First-principles data

r²SCAN+rVV10, from the optical spectrum run on orthorhombic Bi2Ca (Cmcm) finished: intraband plasma frequency = 5.04 eV
r2SCAN run on cubic cesium lithium chromate (F-43m) finished: density = 3.18 g/cc, energy above the convex hull of competing phases = -16 meV per atom, cohesive energy (E_coh) = 4.62 eV atom⁻¹
r²SCAN+rVV10 run on cubic AsBr6Cs2Na (211) surface (Fm-3m) finished: surface energy γ = 0.31 J/m²
r2SCAN run on Li5Ca3Zn2 (P4/mbm) finished: theoretical bandgap = 0.00 eV
r2SCAN run on tetragonal As4BeCdGe2 (103) surface (I-4) (remark: may be polar) finished: surface energy γ = 0.72 J/m²
r2SCAN run on tetragonal Mo2O6Sc (P42/mnm) finished: bulk modulus B = 232 GPa
r2SCAN run on monoclinic HfOZr4 (20-1) surface (C2/c) finished: surface energy γ = 1.85 J/m²
r²SCAN's bands fitted to HSE06's (with spin-orbit coupling) run on monoclinic BiO3Sr (P21/c), temperature: 300, bands: hse06, carriers: holes, doping: 19 finished: electronic band gap used (HSE06 hybrid functional, spin-orbit effects included) = 1.06 eV
r2SCAN run on hexagonal Ir3Re (10-10) surface (P63/mmc) finished: work function φ = 5.39 eV
r2SCAN run on GeTe (Pnma) finished: modulus of elasticity in shear = 11 GPa, Young's modulus of elasticity = 28 GPa; vs lab value: GeTe (R3m): shear modulus 20 GPa (resonant ultrasound spectroscopy at room temperature), Young's modulus 50.9 GPa (resonant ultrasound spectroscopy at room temperature)
phonons alone in r²SCAN, at 300 K run on ScRh6SiP3 (P-6) finished: r2SCAN electron mean free path at room temperature, including any spin-orbit correction = 1.7 nm, r2SCAN electron-phonon resistivity at room temperature, SOC-corrected where applicable = 163.77 μΩ·cm
the Boltzmann equation for a metal (r²SCAN, scaled by Ziman's formula, with PBEsol's spin-orbit correction) run on tetragonal Os2Ti3Zn (P4/mmm) finished: r2SCAN Ziman electron-phonon resistivity at 77 K, SOC-corrected where applicable = 1.91 μΩ·cm
r²SCAN0, of the electrons alone, at long wavelengths run on spinel zinc gallate finished: optical birefringence = 0.000, optical index n = 1.863; vs lab value: refractive index 1.936 (spinel, single crystal, at 800 nm, ellipsometry)
HSE06 run on orthorhombic Mg2O3Sr (Cmc21) finished: magnetic moment = 0.00 μ_B/atom
r2SCAN run on orthorhombic Fe2KS3 (Cmcm), species: Si finished: energy released on reacting with solid Si = 0.51 eV per Si atom, first-stage gravimetric Si uptake capacity = 17.1 %
r2SCAN run on monoclinic GeSi3Ti4 (P21/m) finished: absolute ratio of negative- to positive-Grüneisen mode contributions to thermal expansion at room temperature, calculated with r²SCAN = 0.00 %, mean linear thermal expansion coefficient at room temperature within the full quasi-harmonic approximation (r2SCAN) = 8.8 ppm/°C
HSE06, on the structure from r²SCAN+U run on BaNi4O8 (R-3m) finished: high-frequency dielectric constant = 5.71
r2SCAN run on monoclinic STeZn2 (Cm) finished: r2SCAN-BTE κl ∥ a at room temperature = 10.27 W/m·K, κph(300 K) parallel to b from the Peierls–Boltzmann equation at the r²SCAN level = 12.22 W/m·K, c-axis lattice thermal conductivity at room temperature from the Boltzmann transport equation with r2SCAN = 10.41 W/m·K, thermal-conductivity-weighted median phonon mean free path at room temperature from r2SCAN BTE calculations = 164.0 nm, average lattice thermal conductivity κL at room temperature without isotope scattering (Boltzmann transport equation, r2SCAN) = 11.42 W/m·K, four-phonon (4ph) share of scattering among the phonons responsible for heat transport at room temperature from the Peierls–Boltzmann equation in r2SCAN = 15.2 %
r²SCANh run on triclinic bismuth triazide (P-1) finished: theoretical bandgap = 3.30 eV
r2SCAN run on Cu5Zn2Ge (Pm), (001) surface finished: surface energy γ = 1.14 J/m²
r2SCAN run on monoclinic Al3O6Y (110) surface (C2/c) finished: surface energy γ = 1.07 J/m²
r2SCAN run on cubic cadmium pyroantimonate (Fd-3m) finished: density = 7.06 g/cc, energy above the convex hull of competing phases = -56 meV per atom, cohesive energy (E_coh) = 4.01 eV atom⁻¹
r2SCAN run on monoclinic GaGe4La3Zn (Cm) finished: magnetic moment = 0.00 μ_B/atom
r²SCAN+rVV10 run on orthorhombic Cu2HgS4Si (110) surface (Pmn21) finished: surface energy γ = 0.42 J/m²
r2SCAN run on BaSr3O4 (Pm-3m) finished: mean atomic volume = 18.3 Å³/atom
r²SCAN+U run on Mn7F16 (R-3) finished: magnetic moment = 0.00 μ_B/atom
Boltzmann equation in r²SCAN, with P's mass set to 74.9 run on ZnSiAsP (Cc), temperature: 300, mass of: P, mass: 74.9 finished: share of κ_lat due to interband phonon tunnelling at room temperature (r2SCAN, Boltzmann equation, mass substitution on one element) = 0.51 %, four-phonon scattering fraction for heat-carrying modes at room temperature from the Boltzmann transport equation with r2SCAN and an altered atomic mass for one element = 7.8 %, κ-weighted median phonon MFP at room temperature with mass substitution on one element (Boltzmann transport, r2SCAN meta-GGA) = 267.9 nm, lattice thermal conductivity along the a axis at room temperature from the Boltzmann transport equation in r2SCAN with the atomic mass of one element changed = 24.80 W/m·K, b-axis lattice thermal conductivity at room temperature (BTE, r2SCAN) with the atomic mass of one element changed = 23.77 W/m·K, lattice thermal conductivity along the c axis at room temperature (BTE, r2SCAN, one element's mass modified) = 24.71 W/m·K
Eliashberg theory (on r²SCAN's linear response, with PBEsol's spin-orbit correction) run on monoclinic Ir2Mg3Y4 (P2/m) finished: r2SCAN electronic specific heat coefficient γ, including any spin-orbit correction = 21.46 mJ/(mol K²), anisotropic Migdal–Eliashberg critical temperature Tc (r²SCAN, SOC-corrected where applicable) = 0.4 K, dimensionless e-ph coupling constant = 0.44, isotropic Migdal–Eliashberg critical temperature = 0.4 K, r2SCAN London penetration depth λL in the clean limit, including any SOC correction = 79 nm, clean-limit coherence length (r2SCAN, with any SOC correction) = 911 nm
r2SCAN run on hexagonal MnSn (P6/mmm) finished: mean atomic volume = 20.1 Å³/atom
r2SCAN run on vacancy-ordered double perovskite cesium hexachlorotellurate finished: formation energy from the elements = -1.53 eV atom⁻¹
r²SCAN+rVV10 run on orthorhombic silicon monotelluride (Cmc21) finished: total (electronic + ionic) dielectric constant = 13.0
r²SCAN, calibrated run on B2 ruthenium monosilicide, element: Ru finished: δIS(⁹⁹Ru) = -0.45 mm/s